- ZrMoN2 (P312), at the lattice parameters of TiMoN2: r2SCAN mean distance to the nearest neighbour 2.128 Å, mean distance from the Zr site to its 6 nearest neighbours 2.183 Å
- rock-salt lead telluride (Fm-3m), under uniaxial strain of +2.4% in the [111] direction: SG4 energy relative to the unstrained cell 2.275 meV/atom, uniaxial stress, positive in tension 0.944 GPa
- Sc3Ru2Al (P4/mmm): optPBE-vdW density of states within about 0.2 eV of the Fermi level 0.523 states/eV per atom
- BaSrScSbO6 (F-43m): MACE-MPA-0 (machine-learned potential) bulk modulus 140 GPa
- ScLa2 (I4/mmm): HSE06 (remark: doubtful: it includes the strain energy of another functional's geometry) formation energy 0.1 eV/atom
- BaSnSeO6 (P312): r2SCAN+D3(BJ) (remark: without LO-TO splitting) highest zone-center phonon 680 cm-1
- spinel MgV2O4 (Fd-3m), under uniaxial strain of +0.8% in the [001] direction: PBEsol (remark: not the ground state; without LO-TO splitting) highest zone-center phonon 672 cm-1
- W2O2I7Br (P1): rVV10 volume 31 Å³/atom
- YIr2Sn (I4/mmm): MACE-MPA-0 (machine-learned potential) (remark: without LO-TO splitting) highest zone-center phonon 213 cm-1
- LuWN3 (Ama2): PBEsol calculated smallest direct gap 1.788 eV
- BaAg2Br8 (I422): PBEsol (remark: without LO-TO splitting) highest zone-center phonon 217 cm-1
- CoIn2 (I4/mcm): N12 volume 18 Å³/atom [expt.: CoIn2 (Fddd): volume 18.46 Å³/atom (diffraction)]
- Cs2AsF5 (I4mm): LDA static dielectric constant 6
- Sr2Ca2SbBiO (I4mm), +2% uniaxial strain along [001]: DD-r2SCANH calculated band gap 1.8 eV
- ZnPd2Cu (Fm-3m), at the lattice parameters of MgPd2Cu: LDA density of states within about 0.2 eV of the Fermi level 0.173 states/eV per atom, mean Fermi velocity 9.563 10⁵ m/s
- Mg2CdBN3 (P6_3/mmc): HSE06 calculated smallest direct gap 0.731 eV